Calculated properties

- GaAs: vdW-DF-cx bulk modulus B$_0$ 66 GPa [measured: bulk modulus = 74.8 GPa]
- SnSi$_3$GeC$_3$ (Cm): PET-MAD-S 1.6 (machine-learned potential) bulk modulus B$_0$ 141 GPa
- Pt3Si2 (Cmcm): MACE-MPA-0 (machine-learned potential) bulk modulus B$_0$ 208 GPa
- Rh$_2$FeCr (Pmmm): MACE-MPA-0 (machine-learned potential) bulk modulus B$_0$ 181 GPa
- ordered Ta$_{0.75}$Nb$_{0.25}$ (Fm$\bar{3}$m): GGA-PBEsol bulk modulus B$_0$ 202 GPa
- Pd2IrNiSi8 (P2/m): PET-OMat-S (machine-learned potential) (remark: doubtful: it relaxed to a cell whose proportions differ from the given one's by over 8%) bulk modulus B$_0$ 138 GPa
- half-Heusler PtScSb: r²SCAN bulk modulus B$_0$ 124 GPa
- Ga$_2$InAlS$_6$ (R3): GGA-PBEsol bulk modulus B$_0$ 94 GPa
- Sn$_3$Si$_2$GeO$_{12}$ (P2): rigid-ion Morse (force field) bulk modulus B$_0$ 19 GPa
- Zr$_2$HfN$_3$ (Immm): GGA-PBE bulk modulus B$_0$ 255 GPa
- NiCo$_2$Fe$_3$ (P4/mmm): SevenNet-l3i5 (machine-learned potential) bulk modulus B$_0$ 196 GPa
- CsSnI2Br perovskite (P4/mmm): PET-OMat-S (machine-learned potential) bulk modulus B$_0$ 17 GPa